DFT results

compound	expt.	method	longitudinal sound velocity vl (polycrystalline) [km/s]	transverse wave speed cT in a polycrystalline solid [km/s]	Debye temperature derived from elastic moduli [K]
antifluorite magnesium silicide	Debye temperature 578 K (from elastic constants, from measured elastic constants)	PBEsol	7.665	4.795	569.2